First-principles data

A Cr atom occupying a Ga lattice site ($\mathrm{Cr_{Ga}}$) in hexagonal gallium nitride was studied in DD-RSH-CAM (remark: this method missed its lab check on levels), where its emission width at 300 K (hole capture at charge 0) equals 0.60 eV.
Within r2SCAN+rVV10, brookite TiO2 with 1 Al for Ti and 1 V for Ti in 8 formula units (lowest arrangement found, stress-free, space group P1) (remark: not checked against measurements; the brookite cell's phonons weren't tested) is found to have a mean bond length of Ti of 1.937 Å, an effective coordination number of Ti of 5.7, a mean bond length of V of 1.823 Å, an effective coordination number of V of 4.9, a mean bond length of Al of 1.899 Å and an effective coordination number of Al of 5.9.
Within r2SCAN + Boltzmann transport (3- and 4-phonon and isotope scattering), rutile germanium dioxide [P4$_{2}$/mnm] (remark: not checked against measurements) is found to have a lattice thermal conductivity at 300 K (perpendicular to c) of 44.6 W/(m K) and a lattice thermal conductivity at 300 K (along c) of 71.3 W/(m K). In the lab, GeO2 (P42/mnm) shows a thermal conductivity of 52.9 W/(m K) (film, 1100 nm, along c, 300 K, time-domain thermoreflectance).
the gas-phase silylation SiHCl3 + SiHCl3 → SiHCl2SiCl3 + HCl was studied in r2SCAN-D4//ωB97X-D3(BJ) (remark: not checked against measurements), where its reaction enthalpy at 298 K equals 97.7 kJ/mol.
The reaction La* + F* + SiCl4(g) → LaCl* + SiFCl3(g) at a top La atom (originally bonded to 9 F) on LaF$_{3}$(0001) surface (1.33 nm² cell) was studied in r2SCAN+rVV10 (remark: not checked against measurements), where its reaction energy of the ligand's uptake equals -0.70 eV.
A Cl atom (bonded to 3 Ir of the surface; one of 2 alike) of the adsorbed product of the step SiH2Cl* → SiH2* + Cl* (earlier: SiH2Cl2 dissociates at its bond to Cl) on adsorbate-free Ir(111) (coverage 0.98 per nm²) was studied in r2SCAN ΔSCF on r2SCAN+rVV10 geometries (remark: its lab check passed, but had no case like this; one H had left the Si atom beforehand, which the equation doesn't show; the product may have lower forms), where its core-level Cl 2p3/2 binding energy (from the Fermi level, calibrated to one measured line) equals 198.64 eV.
Within r²SCAN, the C-Mg pair ($\mathrm{C_{O}}$–$\mathrm{Mg_{Zr}}$) in monoclinic zirconia [P2$_{1}$/c] (charge +2, at a 3-fold site of O, C1 symmetry, local vibrational mode: the 2nd highest of 3, mainly a stretch of O-C) is found to have a share of the mode's kinetic energy (on the defect's C) of 0.60, a share of the mode's kinetic energy (on an O 1.34 Å from the defect's C) of 0.34 and a share of the mode's kinetic energy (on an O 1.30 Å from the defect's C) of 0.04.
The reaction HfCl4 → HfCl3* + Cl* at a full inhibitor layer of methanesulfonic acid (bound by MeSO3H → CH3SO3* + ½ H2; 6.1 per nm²) on clean tungsten (110) surface (1.48 nm² cell, gas at 10 Pa) was studied in transition-state theory on rev-vdW-DF2//r2SCAN+rVV10 (remark: not checked against measurements; a product has no bond to the surface, and might desorb; an inhibitor lifts off the surface, over an unknown barrier; from a constrained structure, not a true saddle; includes a rearrangement of the surface; the inhibitors move aside, over an unknown barrier; the product can fall back, so it assumes a further step that takes 1 s; with estimated vibrations), where its log10 of the net rate per site in s⁻¹, ignoring competing reactions (150 °C) equals -0.4, its log10 of the net rate per site in s⁻¹, ignoring competing reactions (250 °C) equals -3.0 and its log10 of the net rate per site in s⁻¹, ignoring competing reactions (350 °C) equals -4.8.
an O vacancy in amorphous In-Ga-Zn oxide (In:Ga:Zn = 2:3:1) (mean over samples, Fermi level at the conduction band minimum, against ½O2) was studied in r²SCAN (remark: a learned potential made the glass; not checked against measurements), where its formation energy at the most stable site (charge +2) equals 1.90 eV and its formation energy at the most stable site (charge 0) equals 2.74 eV.
Within r2SCAN-D4//ωB97X-D3(BJ), the gas-phase dissociation GaH(NMe2)2 → GaH(NMe2) + NMe2 (remark: not checked against measurements) is found to have a bond dissociation energy at 0 K of 2.92 eV.
Ru(CH3NC(CH2)NCH3)(Me-amd) adsorbed on Ru(10-11) (Me-amd: N,N'-dimethylacetamidinate) was studied in rev-vdW-DF2, where its net Bader charge on the adsorbate equals -0.80 e, its work function change on adsorption (one adsorbate per 1.59 nm²) equals -1.34 eV and its highest harmonic wavenumber of the adsorbate equals 3122 cm-1.
Within RPBE//rev-vdW-DF2, BCl* dissociation to B* and Cl* on the Cu(111) surface (remark: not checked against measurements) is found to have a reaction energy (each species adsorbed separately) of 1.37 eV.
Within HSE, interstitial C inside the layer in free-standing monolayer 2H-MoSe2 (remark: the same atoms are lower as another defect; not checked against measurements) is found to have a formation energy when neutral (from graphite) of 3.87 eV.
The N-vacancy pair ($\mathrm{N_{O}}$–$\mathrm{Va_{O}}$) in HfO$_{2}$ (hafnium oxide) [Pca2$_{1}$] (charge 0, spin 1/2, on the O site with 3 Hf at a mean 2.10 Å and the O site with 4 Hf at a mean 2.18 Å, about C1 symmetry, nucleus: O with 3 Hf at 2.04 to 2.13 Å, 3.23 Å from the atom with the most spin) was studied in r2SCAN on HSE06 geometries (remark: the electron may be partly the host's own), where its quadrupole coupling eQVzz/h of ¹⁷O equals 1.34 MHz and its net spin on the atom (in its Voronoi cell) equals 0.050 electrons.
Within r²SCAN, B2 ruthenium aluminide (r2SCAN structure) is found to have a mean Fermi velocity of 7.30 ×10⁵ m/s.
the gas-phase reaction CH2CHCHCCCH2 → CH2CHCCCCH + H2 was studied in PBE0-D3(BJ) (remark: the same calculation in ωB97M-V missed its lab check on main-group barriers), where its activation enthalpy at 298 K (one step) equals 344.8 kJ/mol and its activation entropy at 298 K and 1 bar (one step) equals -4 J/(mol K).